First-principles data

1. PdNb2O6 in Immm: DFT-r2SCAN mean atomic volume 12.3 Å^3/atom
2. P8 Ru1 in C2/m, No. 12: DFT-HSE06 theoretical band gap 0.24 eV
3. ReTc5Sn2As12 in P-42m: DFT-HSE06 theoretical minimum direct band gap 1.01 eV, theoretical energy gap including spin-orbit interaction 0.89 eV
4. Ba1 Pd5 in P6/mmm, No. 191: DFT-r2SCAN mean atomic volume 19.3 Å^3/atom
5. Pd1 Sn3 Sr1 in I4mm, No. 107: r²SCAN, from the optical spectrum free-carrier plasma energy 4.65 eV
6. K1 Li2 P1 S4 in I-42m, No. 121: DFT-r2SCAN static dielectric constant 7.0
7. Al3 B4 V1 in R-3m, No. 166: DFT-r2SCAN mass per unit volume 3.57 g/cm^3, E_compound − E_competing phases 100 meV atom⁻¹, cohesive energy E_c 5.24 eV atom⁻¹, DOS(E_F) 0.34 per eV per atom
8. tetraphosphorus pentasulfide (P4S5) in P21/m, No. 11: DFT-r2SCAN theoretical minimum direct band gap 2.65 eV
9. Ca1 I3 Rb1 in Pnma, No. 62: r²SCAN+rVV10 E_form -1.82 eV atom⁻¹
10. F2 O1 Pb2 in P42/nmc, No. 137: DFT-r2SCAN (remark: without LO-TO splitting) highest optical phonon frequency at Γ 482 cm-1
11. Rb3Cd4In6 in I4/mmm: r²SCAN+rVV10 E_form -0.05 eV atom⁻¹
12. Cl4 Nb1 O1 Tl1 in C2, No. 5: r²SCAN+rVV10 net magnetic moment μ 0.00 Bohr magnetons per atom
13. P1 Te2 Zr2 in R-3m, No. 166: r²SCAN+rVV10 transport spin polarization (negative if minority spins dominate) 0.0 %, √⟨v_F²⟩ 6.21 10⁵ m/s, minimum directional plasma frequency 1.93 eV, resistivity–mean free path product 23.5 10⁻¹⁶ Ω m², best-axis resistivity scaling figure of merit ρ_0 × λ 17.2 10⁻¹⁶ Ω m², resistivity scaling figure of merit ρ_0 × λ (worst axis) 86.2 10⁻¹⁶ Ω m²
14. ordered Ga0.25Al0.75N in Pm, No. 6: DFT-HSE06 theoretical minimum direct band gap 4.95 eV, mass per unit volume 4.04 g/cm^3, E_compound − E_competing phases 4 meV atom⁻¹; vs measured: Ga0.25Al0.75N (alloy, wurtzite, P63mc): band gap = 5.25 eV (film, 300 K, deep-UV photoluminescence)
15. Cu1 Li2 Mg5 in P4/mmm, No. 123: a learned potential, at 300 K with vibrations, on a structure that the potential relaxed and DFT didn't MLIP atomic volume at 300 K with phonon contributions 19.67 Å^3/atom
16. MgCdS2 in R-3m: DFT-r2SCAN effective mass of electrons 0.31 mₑ
17. cesium stannate (Cs2SnO3) in Cmcm, No. 63: r²SCAN+rVV10 mean atomic volume 20.9 Å^3/atom
18. CaCdO2 in I41/amd: DFT-HSE06 theoretical minimum direct band gap 3.52 eV, mass per unit volume 5.73 g/cm^3; vs measured: Cd0.5Ca0.5O (alloy, Fm-3m): optical gap = 2.83 eV
19. O13 Rb2 W4 in P21/c, No. 14: DFT-HSE06 theoretical minimum direct band gap 3.95 eV
20. Sc2Al in P63/mmc: DFT-r2SCAN spectral bandwidth of optical hyperbolicity 0.00 eV, CIELAB chroma 4, CIELAB lightness 73, CIELAB a* 3, b* 3, minimum principal-axis plasma energy ħω_p,min 2.67 eV
21. Cu3 Na3 P2 in R-3m, No. 166: DFT-r2SCAN E_form -0.41 eV atom⁻¹
22. ordered TlI1.5Br0.5 in P21/m, No. 11: r²SCAN+rVV10 E_form -0.52 eV atom⁻¹
23. Zn2Ga in P-6m2: DFT-r2SCAN E_form 0.08 eV atom⁻¹
24. Li6 S11 Zr4 in P-1, No. 2: DFT-r2SCAN r2SCAN-calculated ε_inf 7.42